Simulation summary

Within hybrid DFT (HSE06), SnSi6C in Pm is found to have a V/N of 18.5 Å³ per atom.

ordered CuGa0.5Al0.5Te2 in I-42m was studied in r2SCAN+D3(BJ)-ATM, where its V/N equals 27.0 Å³ per atom.

Within DFT (r2SCAN), 2H-SiC in P63mc (+1.5% biaxial strain in the (11-20) plane) is found to have a softest optical mode frequency at q = 0 (negative if unstable) of 270.1 cm^-1, a lattice thermal conductivity (κxx + κyy + κzz)/3 at 300 K of 371.9 W m⁻¹ K⁻¹, a κph(300 K) perpendicular to the c axis of 392.3 W m⁻¹ K⁻¹, a lattice contribution to the c-axis thermal conductivity at 300 K of 330.9 W m⁻¹ K⁻¹ and an isotropic average of the lattice thermal conductivity tensor at 300 K in the absence of isotopic disorder of 415.4 W m⁻¹ K⁻¹. Experiment gives unstrained SiC (4H, P63mc) a thermal conductivity of 345 W/(m K) (single crystal, along c, 300 K, semi-insulating). Experiment gives unstrained SiC (6H, P63mc) a thermal conductivity of 490 W/(m K) (single crystal, in the basal plane, 300 K, high purity). Experiment gives unstrained SiC (phase not stated) a thermal conductivity of 4.9 W/(cm K), or 490 W/(m K) (substrate).

Nb2MoRu4Ir in P4/mmm was studied in DFT (PBEsol) (remark: without LO-TO splitting), where its highest phonon wavenumber at q = 0 (without LO–TO splitting) equals 252 cm^-1.

Within DD-PBE0, Cs2CaCd2Te4 in C2/m is found to have a computed bandgap energy of 2.60 eV.

Within optB88-vdW, OsOI2 in Immm is found to have a DOS within ~0.2 eV of EF of 0.375 states/eV per atom and an average Fermi velocity of 5.737 10⁵ m/s.

Within PET-MAD-S 1.6+D3(BJ) (machine-learned potential), Ca3Cd2Cu2As4 in P-3m1 (-1.5% biaxial strain in the (11-20) plane) is found to have a softest optical mode frequency at q = 0 (negative if unstable) of 50.59 cm^-1.

Within MACE-MPA-0 (machine-learned potential), Y4SbP2Se in P2/m (on the lattice of Y4AsP2Se) (remark: without LO-TO splitting) is found to have a highest phonon wavenumber at q = 0 (without LO–TO splitting) of 295 cm^-1.

Within DD-PBE0, ordered LiAl0.5Ga0.5I4 in C2 (+1.5% uniaxial strain along [001], other dimensions held) is found to have a computed smallest direct gap of 4.933 eV.

TiTa2Nb2 in C2/m was studied in DFT (r2SCAN) (remark: without LO-TO splitting), where its highest phonon wavenumber at q = 0 (without LO–TO splitting) equals 189 cm^-1.

Within HSE06+BSE, ordered Mg0.5Zn0.5O in P4/nmm (at 3 GPa) is found to have a n at 589 nm including e–h interaction of 1.990.

ordered LiTlS0.5Te1.5 in C2 (+1% biaxial strain in the (001) plane) was studied in DD-r2SCANH+SOC, where its computed smallest direct gap equals 1.363 eV.

alpha-MoO3 in Pnma was studied in DFT (r2SCAN), where its computed bandgap energy equals 0.35 eV. When it is measured, the band gap is 3.2 eV (orthorhombic alpha-MoO3).

Within hybrid DFT (HSE06), Ti6IrBi in Pm-3 (remark: without LO-TO splitting) is found to have a highest phonon wavenumber at q = 0 (without LO–TO splitting) of 348 cm^-1.

ordered Ga0.75Al0.25As0.5Sb0.5 in P3m1 (-1% biaxial strain in the (11-20) plane) was studied in optB88-vdW, where its computed bandgap energy equals 0.00 eV.

In4BP2As3 in R3m was studied in PET-OMat-S (machine-learned potential) (remark: without LO-TO splitting), where its highest phonon wavenumber at q = 0 (without LO–TO splitting) equals 586 cm^-1.

Within DFT (PBEsol), LaScNi2Ga2 in P-3m1 is found to have a compression modulus of 95 GPa.

Within WC, ordered InP0.5As0.25Sb0.25 in P3m1 (remark: without LO-TO splitting) is found to have a highest phonon wavenumber at q = 0 (without LO–TO splitting) of 312 cm^-1.

Pd5PtAg2 in P2/m was studied in DFT (r2SCAN), where its softest optical mode frequency at q = 0 (negative if unstable) equals 57.84 cm^-1.

Mo2IrNi in P4/mmm was studied in DFT (r2SCAN), where its compression modulus equals 292 GPa.

Within WC, TiTaPdAl3 in Amm2 is found to have a DOS within ~0.2 eV of EF of 0.460 states/eV per atom.

Within MS0, Mg2YCo2 in I4/mmm is found to have a DOS within ~0.2 eV of EF of 0.765 states/eV per atom, a spin polarisation near the Fermi level of -24.26 % and a largest on-site spin moment of 1.598 μ_B.

HfIr2In in Fm-3m was studied in HSEsol, where its computed bandgap energy equals 0.00 eV.

BaLiSi in P6_3/mmc was studied in r2SCAN+SOC, where its DOS within ~0.2 eV of EF equals 1.470 states/eV per atom.